DFT results

- Li-Cu-Al-Sn compound Li₄Cu₂AlSn in P4̄m2: DFT-r2SCAN width of the transparency window above the lowest plasmon 0.00 eV, width of the photon-energy interval showing hyperbolic behaviour 0.00 eV, chroma C* 76, color coordinate L* 90, a* -10, b* 75
- cadmium indium selenide in P2/m: r2SCAN+rVV10 mass density 6.27 g/cm3, signed distance to the hull of all other phases (positive above) 80 meV/atom, atomization energy per atom 3.12 eV atom⁻¹, density of states at the Fermi level 0.26 per eV per atom; vs measured: CdIn2Se4 (P-42m): density 5.54 g/cm³ (direct experimental density, not x-ray)
- BaRh₂C (barium rhodium carbide) in P4/mmm: anisotropic Eliashberg theory in PBEsol superconducting transition temperature from anisotropic Eliashberg theory 0.8 K
- YB₂C₂ in Pbcn: PBEsol, Reuss's bound at 300 K Reuss-averaged bulk modulus at 300 K (PBEsol) 164.7 GPa; vs measured: YB2C2 (P4/mbm): bulk modulus 116 GPa (polycrystal)
- K₂TiO₂S in C2/c: DFT-HSE06 net magnetization 0.00 μB per atom
- Zr₅Pb₃Sb (zirconium lead antimonide) in P6₃/mcm: DFT-r2SCAN net magnetization 0.00 μB per atom
- CsNbB₂O₆ in Pmn2₁: r2SCAN+rVV10 mass density 3.94 g/cm3, signed distance to the hull of all other phases (positive above) -14 meV/atom, atomization energy per atom 6.44 eV atom⁻¹
- Lu2IrHg in P4/mmm: DFT-r2SCAN average volume per atom 21.1 Å³ per atom